Calculations on KNaPrNbO5 [P4/nmm] with r2SCAN (remark: 4f levels left out) yield a first-order pressure coefficient of the electronic gap of 8.7 meV/GPa, a calculated band gap volume deformation potential of -0.69 eV, a calculated V(∂Eg^dir/∂V) of -0.70 eV and an incompressibility K of 79.9 GPa.
Calculations on ZrBaGeO5 [#15] with r²SCAN shifted to the HSE06 gap yield a lowest photon energy with direct absorption coefficient α_dir ≥ 1 μm⁻¹ of 5.72 eV, a calculated blueshift of the absorption onset from the bandgap of 0.37 eV, a lowest photon energy with direct absorption coefficient α_dir ≥ 10 μm⁻¹ of 6.36 eV, a direct optical absorption coefficient α at λ = 589 nm of 0.00 per μm and a theoretical maximum power conversion efficiency of a 0.5 μm thick solar cell from direct absorption of 0.0 %.
With r2SCAN, we obtain for MgScSi [#139] a shortest Sc–Si distance of 2.75 angstrom and a NN Mg–Mg separation of 2.82 angstrom.
With HSE06, we obtain for LiNa2RbCl4 [#63] a calculated smallest direct band-gap energy Eg,dir of 6.56 eV and a calculated Eg (with SOC) of 6.54 eV.
Calculations on PdBaNaF6 [#5] with r2SCAN yield a net spin moment of 0.11 μ_B/atom.
Calculations on ZnK3F6 [#2] with r2SCAN yield a Zn magnetic moment of 0.31 μ_B.
With r2SCAN, we obtain for Sc5P2 [#2] a mean Bader basin volume V_Bader of Sc of 16.7 Å^3 and a mean Bader basin volume V_Bader of P of 29.5 Å^3.
With HSE06, we obtain for TlCaScCl6 [P-31c] a calculated smallest direct band-gap energy Eg,dir of 4.59 eV, a calculated Eg (with SOC) of 4.39 eV and a calculated SOC-corrected minimum direct gap of 4.48 eV.
With r2SCAN, we obtain for Pd2TbSi [#62] an absorptive part of the interband relative permittivity at 0.5 eV of 50, an absorptive part of the interband relative permittivity at 0.75 eV of 35, an absorptive part of the interband relative permittivity at 1 eV of 28, an absorptive part of the interband relative permittivity at 1.25 eV of 27, an absorptive part of the interband relative permittivity at 1.5 eV of 26 and an absorptive part of the interband relative permittivity at 2 eV of 22.
Calculations on Rh4MgLa2As3 [#115] with r2SCAN yield a reflectivity for light of wavelength 450 nm of 50 %, a reflectivity for light of wavelength 550 nm of 46 %, a reflectivity for light of wavelength 633 nm of 45 % and a reflectivity for light of wavelength 650 nm of 45 %.
With r²SCAN+rVV10, we obtain for FeMo2Te4 [P1] a single-crystal elastic constant C24 of 5.2 GPa, a single-crystal elastic constant C25 of 0.9 GPa, a single-crystal elastic constant C26 of -8.8 GPa, a single-crystal elastic constant C34 of -8.0 GPa, a single-crystal elastic constant C35 of 0.2 GPa and a single-crystal elastic constant C36 of 3.4 GPa.
Calculations on CuGa [C2/m] with r2SCAN yield a magnitude of the Ga quadrupole coupling constant of 22.4 MHz and a highest NQR transition frequency for Ga of 11.7 MHz.
With r²SCAN with spin–orbit coupling, we obtain for NaTl5Br6 [C2/m] a VB spin splitting of 0.00 meV, a valence-band spin-splitting constant of 0.00 eV Å, a spin-splitting energy ΔE (CB) of 0.00 meV and a k-linear conduction-band spin-splitting coefficient of 0.00 eV Å.
With r²SCAN+rVV10, we obtain for Bi5Ca8I [#82] a calculated smallest direct band-gap energy Eg,dir of 1.30 eV and a calculated Eg (with SOC) of 0.86 eV.
Calculations on C14H22O2 [#4] with r²SCAN+rVV10 yield an electron band mass of 11.00 m₀.
With r2SCAN, we obtain for RuFe3Y2 [#194] a CIELAB lightness of 79, a CIE a* of 0.00, a colour coordinate b* of 2 and a C* value in CIELAB color space of 2.
With r2SCAN, we obtain for ScCuBaSe3 [#63] an electron band mass of 0.71 m₀.
Calculations on CuK6F12 [#148] with r²SCAN shifted to the HSE06 gap yield a static index of refraction (electronic only) of 1.46, a high-frequency relative permittivity of 2.12, a real part of the complex refractive index at 589 nm of 1.48, a zero-frequency electronic birefringence Δn(0) of 0.017, a 589 nm birefringence of 0.021 and a νd of 22.
With r2SCAN, we obtain for YP2 [#14] an absorptive part of the interband relative permittivity at 0.5 eV of 0.00, an absorptive part of the interband relative permittivity at 0.75 eV of 0.11, an absorptive part of the interband relative permittivity at 1 eV of 1.0, an absorptive part of the interband relative permittivity at 1.25 eV of 4.1, an absorptive part of the interband relative permittivity at 1.5 eV of 8.2 and an absorptive part of the interband relative permittivity at 2 eV of 13.
With r2SCAN, we obtain for SrRu2AsP [I4mm] a magnitude of the Ru quadrupole coupling constant of 55.1 MHz, a highest NQR transition frequency for Ru of 16.1 MHz, a principal component of the electric field gradient at the arsenic site of -1.64 ×10²¹ V/m², an EFG asymmetry parameter η at the As site of 0.00, a magnitude of the As quadrupole coupling constant of 12.3 MHz and a highest NQR transition frequency for As of 6.15 MHz.
With r2SCAN, we obtain for Ca2FeN2 [Pnma] a maximum local spin magnetic moment μ_spin within a sphere of 2.70 μ_B and a relative energy of the lowest-lying non-altermagnetic spin structure (lowest altermagnet taken as zero) of -5.4 meV per magnetic atom.
With r2SCAN, we obtain for Sc2CoCu [P4/mmm] a magnitude of the Co quadrupole coupling constant of 25.8 MHz, a highest NQR transition frequency for Co of 5.53 MHz, a principal component of the electric field gradient at the copper site of 0.59 ×10²¹ V/m², an EFG asymmetry parameter η at the Cu site of 0.00, a magnitude of the Cu quadrupole coupling constant of 3.12 MHz and a highest NQR transition frequency for Cu of 1.56 MHz.
With r²SCAN+U, we obtain for VMgP2O7 [#2] a V 3d orbital occupancy per atom of 3.4, a vanadium 3d band centre (filled states only, valence band top at zero) of -0.69 eV, a P 3p orbital occupancy per atom of 0.9, a phosphorus 3p band centre (filled states only, valence band top at zero) of -7.95 eV, an O 2p orbital occupancy per atom of 4.9 and an oxygen 2p band centre (filled states only, valence band top at zero) of -5.70 eV.
With r²SCAN+rVV10, we obtain for C6H14N4O2 [#15] a shear modulus μ of 13.1 GPa, a Young modulus of 33.3 GPa, a transverse contraction ratio of 0.27, a density of 1.46 g cm⁻³, an incompressibility K of 17.9 GPa and a universal elastic anisotropy index of 8.0.
Calculations on Cr2GdSi2 [#139] with r2SCAN yield a relative change in magnetic moment per unit volumetric strain, (dM/M)/(dV/V) of 0.52 and an incompressibility K of 98.3 GPa.
Calculations on Ba5P2OSe [#36] with r²SCAN+rVV10 yield a calculated smallest direct band-gap energy Eg,dir of 0.88 eV.
With r2SCAN, we obtain for MoTa8 [#139] a bulk modulus of 210 GPa.
Calculations on Ga2Sr3Ge4 [#12] with r2SCAN yield a bulk modulus of 50 GPa.
With r2SCAN, we obtain for In6PtPd5 [#65] an absorptive part of the interband relative permittivity at 0.5 eV of 24, an absorptive part of the interband relative permittivity at 0.75 eV of 6.5, an absorptive part of the interband relative permittivity at 1 eV of 3.2, an absorptive part of the interband relative permittivity at 1.25 eV of 2.7, an absorptive part of the interband relative permittivity at 1.5 eV of 3.0 and an absorptive part of the interband relative permittivity at 2 eV of 6.3.
Calculations on Co2O3 [#61] with r²SCAN+U yield a hole mass along the b-axis of 3.1 m₀, an a-axis hole mass mh,a of 5.9 m₀ and a hole mass parallel to the c-axis of 13 m₀.
Calculations on HfInTe2 [#160] with r²SCAN+rVV10 yield a CIELAB lightness of 66, a CIE a* of 7, a colour coordinate b* of 1 and a C* value in CIELAB color space of 7.
With HSE06, we obtain for AgF [#63] a calculated smallest direct band-gap energy Eg,dir of 2.10 eV, a calculated Eg (with SOC) of 0.99 eV and a calculated SOC-corrected minimum direct gap of 2.02 eV. In experiments on AgF (Fm-3m), the smallest direct gap is 4.63 eV (single crystal, direct transition at zone centre) and the band gap is 2.8 eV (4.8 K).